Calculated properties

- In4Li5 [P-3m1], under uniaxial strain of +2.4% in the [11-20] direction: PET-OMAD-S (machine-learned potential) V/N 19.0 Å3/atom
- matlockite-type SrFBr [P4/nmm], under uniaxial strain of -1% in the [110] direction: PBE V/N 22.7 Å3/atom
- α2-GaTi3: PET-MAD-S 1.6+D3(BJ) (machine-learned potential) V/N 15.9 Å3/atom [experiment: volume = 16.54 Å³/atom (diffraction)]
- AlIn3As4 [Cm], under uniaxial strain of +1% in the [100] direction: PET-MAD-S 1.6+D3(BJ) (machine-learned potential) V/N 26.6 Å3/atom
- Ti2LaKO6 [P4/mmm], ε_biax = -2.4% in the (001) plane: PBEsol V/N 11.4 Å3/atom
- L12 FePd3 [Pm-3m]: PET-OMat-S (machine-learned potential) V/N 14.7 Å3/atom
- MoTiCaO6 [P312], under uniaxial strain of -2% in the [0001] direction: PET-MAD-S 1.6 (machine-learned potential) V/N 12.4 Å3/atom
- AlCo2Ti [P4/mmm]: r2SCAN V/N 12.3 Å3/atom
- tetragonal platinum monosulfide, ε_biax = +1% in the (001) plane: PBEsol V/N 18.5 Å3/atom [experiment: unstrained PtS (P42/mmc): volume = 18.36 Å³/atom (diffraction)]
- CrNiAs [P-62m]: PBEsol V/N 12.8 Å3/atom [experiment: volume = 13.09 Å³/atom (diffraction)]
- BiPb2ScO6 [Fm-3m]: PBE V/N 14.6 Å3/atom
- BiCuO2 [Immm], ε_biax = -2.25% in the (010) plane: vdW-DF-C09 V/N 15.9 Å3/atom